First-principles data

* SrCaMn2Bi4 in P4mm, No. 99, +2.4% [100] uniaxial strain: PBE (remark: not the ground state) volume 29.1 Å³ per atom
* Ba2TiSnO6 in P4/mmm, No. 123, +2% [001] uniaxial strain, lateral dimensions fixed: r2SCAN+rVV10 (remark: doubtful) hole mass (harmonic mean over directions) 1.166 m_e
* rock-salt HfN: r2SCAN volume 11.5 Å³ per atom; vs lab value: volume 11.53 Å³/atom (diffraction)
* CsNaH2O2 in Pm: PBE calculated band gap 2.59 eV
* TaNb2N3 in P2_1/m, No. 11, -2% [001] uniaxial strain: PBEsol volume 10.4 Å³ per atom
* ZrSnS2Se2 in P3m1, No. 156: PBE (remark: doubtful: it includes the strain energy of another functional's geometry) formation energy -0.89 eV per atom
* Ta5WN6 in Pmm2: PET-OMAD-S (machine-learned potential) formation energy -1.20 eV per atom
* Ba2TiVO6 in P4/mmm, No. 123: SevenNet-l3i5 (machine-learned potential) (remark: without LO-TO splitting) highest zone-center phonon 524 cm⁻¹
* FePd in Pm-3m, No. 221, P = 1.5 GPa: r2SCAN (remark: not the ground state) calculated band gap 0.00 eV
* LaTiO2Se in P4/mmm, No. 123: SevenNet-0 (machine-learned potential) bulk modulus 141 GPa
* AgCaAlAs2 in Pmmm, No. 47: PBE+D4 volume 26.5 Å³ per atom
* AuNi2Sn in Fm-3m, No. 225: revPBE density of states within about 0.2 eV of the Fermi level 0.599 states/eV per atom, mean Fermi velocity 5.947 10⁵ m/s
* Sc5Mn4Si6 in Immm, No. 71: PBE lattice constant a 3.855 Å, lattice constant b 9.535 Å, lattice constant c 13.17 Å
* wurtzite AlSb in P6_3mc, No. 186, -0.5% equibiaxial strain in (11-20): AM05 calculated smallest direct gap 0.948 eV; vs lab value: unstrained AlSb (zincblende, F-43m): smallest direct gap 2.32 eV (77 K, optical)
* Zn6SeS2Te3 in P31m, No. 157: r2SCAN formation energy -0.69 eV per atom
* ordered Sn0.125Si0.875 in I-42m, No. 121, lattice fixed to that of GeSi7: PET-MAD-S 1.6 (machine-learned potential) shear modulus (Hill average) 49.10 GPa, Young's modulus (Hill average) 127.0 GPa, elastic constant C11 149.1 GPa, elastic constant C12 79.50 GPa, elastic constant C13 79.33 GPa, elastic constant C33 149.2 GPa